Crystal & Symmetry & System & Functional & Computed widest DOS gap near the Fermi level EF [eV] & Computed gap between the highest occupied and lowest unoccupied levels [eV] & expt. \\
\hline
Na2PdC2 & P-3m1 & Ag substituting for Pd, 1 in 6 & HSE06 & 1.095 & 0.000 & undoped Na2PdC2 (P-3m1): smallest direct gap 2.09 eV (powder, diffuse reflectance) \\